First-principles data

Q: What does B3LYP give for scheelite-type hafnium germanate?
A: The theoretical band-gap energy is 6.31 eV.

Task: estimate the r2SCAN0 result for rock-salt hafnium nitride.
Answer: polycrystalline shear modulus G 175 GPa, polycrystalline Young's modulus E 440 GPa, polycrystalline Poisson's ratio ν 0.255, C$_{11}$ 640 GPa, C$_{12}$ 129 GPa and C$_{13}$ 129 GPa
In the lab, it shows a shear modulus of 174 GPa (rock salt), a Young's modulus of 464 GPa (NaCl type), a Poisson's ratio of 0.25 (cubic), a C11 of 679 GPa (295 K, neutron scattering) and a C12 of 119 GPa (295 K, neutron scattering).

Task: estimate the PBEsol result for B2 ScPt (Pm-3m, #221).
Answer: formation energy from the elements -1.21 eV atom⁻¹
In the lab, it shows a formation enthalpy of -209.6 kJ/mol.

Q: What does r2SCANh give for C14 TiCr2 (P63/mmc)?
A: The unit cell dimension a is 4.871 Å and the c is 7.778 Å.
Experimentally, TiCr2 (P63/mmc) has a = 4.921, c = 7.984 Å (MgZn2 type).

Task: estimate the HSE06+D3 result for neodymium hexaboride (Pm-3m, #221).
Answer: unit cell dimension a 4.083 Å
In experiments on it, a = 4.128 Å (diffraction).

Task: estimate the PBE0 result for cubic barium zirconate (remark: without LO-TO splitting).
Answer: ω$_{max}$(Γ) 498 cm⁻¹
In the lab, it shows a highest zone-centre phonon of 516 cm⁻¹ (cubic perovskite, single crystal, infrared reflectivity with Kramers-Kronig analysis).

Task: estimate the B3LYP result for KTP-type thallium titanyl phosphate.
Answer: theoretical smallest direct band-gap energy E$_{g}$,dir 4.50 eV

Task: estimate the PBE+U result for half-Heusler TiCoSb (F-43m).
Answer: volume 17.0 Å^3/atom

Q: What does vdW-DF2 give for B2 rhodium aluminide?
A: The unit cell dimension a is 3.058 Å.
Measurements on it find a = 2.981 Å (B2).

Q: What does r2SCAN+rVV10 give for boron carbide (Cm, #8)?
A: The volume is 7.2 Å^3/atom.

Task: estimate the AM05 result for CuCrO2 (R-3m) (remark: in its own antiferromagnetic order).
Answer: magnetization M 0.00 Bohr magnetons per atom

Q: What does rVV10 give for 1T-TiS2 (P-3m1)?
A: The volume is 19.5 Å^3/atom.
In the lab, TiS2 (P-3m1) shows a volume of 19.14 Å³/atom (diffraction).

Task: estimate the PBE result for aluminum antimonide.
Answer: volume 30.1 Å^3/atom
As measured, it has a volume of 28.86 Å³/atom (diffraction).

Task: estimate the revPBE result for PdH (Fm-3m).
Answer: C$_{33}$ 184 GPa, C$_{44}$ 58.9 GPa and C$_{66}$ 58.9 GPa

Q: What does vdW-DF3-opt2 give for tetragonal strontium molybdate?
A: The volume is 14.5 Å^3/atom.
Measurements on it find a volume of 14.55 Å³/atom (diffraction).

Q: What does AM05 give for HgSb4S8 (C2/c)?
A: The volume is 24.0 Å^3/atom.
As measured, it has a volume of 24.64 Å³/atom (diffraction).

Q: What does RPBE give for α-BaZn$_{2}$As$_{2}$ (Pnma, #62)?
A: The volume is 24.7 Å^3/atom.
Experimentally, BaZn2As2 (Pnma) has a volume of 23.19 Å³/atom (diffraction).

Q: What does optB86b-vdW give for A15 niobium-germanium?
A: The volume is 16.9 Å^3/atom.
Experimentally, it has a volume of 17.25 Å³/atom (diffraction).

Q: What does rVV10 give for Pb$_{4}$FeSb$_{6}$S$_{14}$ (P2$_{1}$/c, #14)?
A: The unit cell dimension a is 3.983 Å, the lattice constant b is 19.427 Å, the c is 15.841 Å and the β is 91.35 °.

Q: What does PBE give for KAg2PS4 (I-42m)?
A: The unit cell dimension a is 6.614 Å and the c is 8.587 Å.
Measurements on it find a = 6.598, c = 8.155 Å (single crystal, 293 K, single-crystal X-ray diffraction).

Task: estimate the r2SCAN+rVV10 result for CdI2-type vanadium(II) chloride.
Answer: volume 21.1 Å^3/atom

Q: What does AM05 give for chalcopyrite zinc germanium arsenide (I-42d, #122)?
A: The unit cell dimension a is 5.664 Å and the c is 11.196 Å.
Experiment gives it a = 5.672, c = 11.153 Å (chalcopyrite, 298 K).

Q: What does PBE0 give for CaSi2B2O8 (Pnma)?
A: The theoretical smallest direct band-gap energy E$_{g}$,dir is 8.41 eV.

Task: estimate the B3LYP result for chalcopyrite zinc tin arsenide.
Answer: theoretical smallest direct band-gap energy E$_{g}$,dir 0.53 eV
In the lab, it shows a band gap of 0.7 eV (polycrystal, thermal gap from Arrhenius slope of high-temperature conductivity).

Task: estimate the revPBE+D3 result for NaCl-type lithium iodide.
Answer: formation energy from the elements -1.27 eV atom⁻¹
When it is measured, the formation enthalpy is -270.3 kJ/mol (cubic, 298 K).

Q: What does optB88-vdW give for Sc$_{2}$Co (I4/mcm, #140)?
A: The magnetization M is 0.00 Bohr magnetons per atom.

Q: What does vdW-DF2 give for TlAsSe2 (#14)?
A: The volume is 33.3 Å^3/atom.
In experiments on it, the volume is 27.29 Å³/atom (293 K, diffraction).

Q: What does RPBE give for claudetite (As2O3) (P21/c) (remark: it relaxed far from the starting structure)?
A: The volume is 23.9 Å^3/atom.
Experimentally, As2O3 (P21/c) has a volume of 16.34 Å³/atom (298 K, diffraction).

Task: estimate the r2SCAN result for B-type samarium oxide.
Answer: unit cell dimension a 14.247 Å, lattice constant b 3.618 Å, c 8.865 Å and β 99.93 °
As measured, Sm2O3 (C2/m) has a = 14.16, b = 3.621, c = 8.84 Å (powder X-ray diffraction, on the paper's own axes).

Task: estimate the BEEF-vdW result for sodalite-type Ca$_{4}$Al$_{6}$WO$_{16}$ (I-43m, #217).
Answer: volume 15.7 Å^3/atom
In experiments on Ca4Al6WO16 (I-43m), the volume is 14.85 Å³/atom (diffraction).

Q: What does AM05 give for cobalt(II,III) oxide (Fd-3m, #227)?
A: The volume is 9.1 Å^3/atom.
As measured, it has a volume of 9.37 Å³/atom (diffraction).

Q: What does r2SCAN give for ZnTe (F-43m)?
A: The K$_{0}$ is 50 GPa.
When ZnTe (F-43m) is measured, the bulk modulus is 51 GPa.